Computed values

According to r2SCAN0+SOC, Mg2PbGeAs4 [I-4, #82] has a volume per atom of 26.3 Å³/atom.

According to vdW-DF3-opt1, Sc2RhZn [P4/mmm, #123] has a volume per atom of 17.0 Å³/atom.

According to HISS, IrRh [P-6m2, #187] has a volume per atom of 13.6 Å³/atom.

According to DFT-PBEsol, Fr2Mn2BrCl5 [Amm2, #38] (+2.4% [100] uniaxial strain) (remark: not the ground state) has a volume per atom of 29.7 Å³/atom.

At the vdW-DF2 level, ordered In0.25Al0.75Sb [Pmm2, #25] (-1.6% [100] uniaxial strain) shows a volume per atom of 33.6 Å³/atom.

According to PET-OMat-S (machine-learned potential), ScRhPt2 [P4/mmm] (-2% uniaxial strain along [100]) has a volume per atom of 15.6 Å³/atom.

At the WC level, rhombohedral LaGaO3 shows a volume per atom of 11.9 Å³/atom. As measured, it has a volume of 11.91 Å³/atom (diffraction).

At the PBEsol+D3(BJ) level, orthorhombic SiS2 (-1.5% [100] uniaxial strain) (remark: doubtful: it relaxed to a cell whose proportions differ from the given one's by over 8%) shows a volume per atom of 22.0 Å³/atom. Experiment gives unstrained SiS2 (Ibam) a volume of 24.65 Å³/atom (diffraction).

At the DFT-HSE06 level, In4NP3 [P3m1, #156] shows a volume per atom of 23.0 Å³/atom.

At the DFT-PBEsol level, BaCaAgBi [F-43m, #216] shows a volume per atom of 31.1 Å³/atom.

According to SG4, Zn3CdBi2P2N8 [P1, #1] has a volume per atom of 12.6 Å³/atom.

According to PBEsol+D3(BJ), Na4HgP2 [R-3m] has a volume per atom of 24.1 Å³/atom. Measurements on it find a volume of 26.32 Å³/atom (diffraction).

According to DFT-PBEsol, Cs2NaAsBr5Cl [I4mm, #107] has a volume per atom of 32.5 Å³/atom.

According to N12, LiTlS [P3m1, #156] has a volume per atom of 23.7 Å³/atom.

At the rev-vdW-DF2 level, CdSnAsSb [Cm] shows a volume per atom of 33.0 Å³/atom.

At the vdW-DF-cx level, HfSnPt2Se8 [P2/m, #10] (-2.4% [100] uniaxial strain) shows a volume per atom of 23.3 Å³/atom.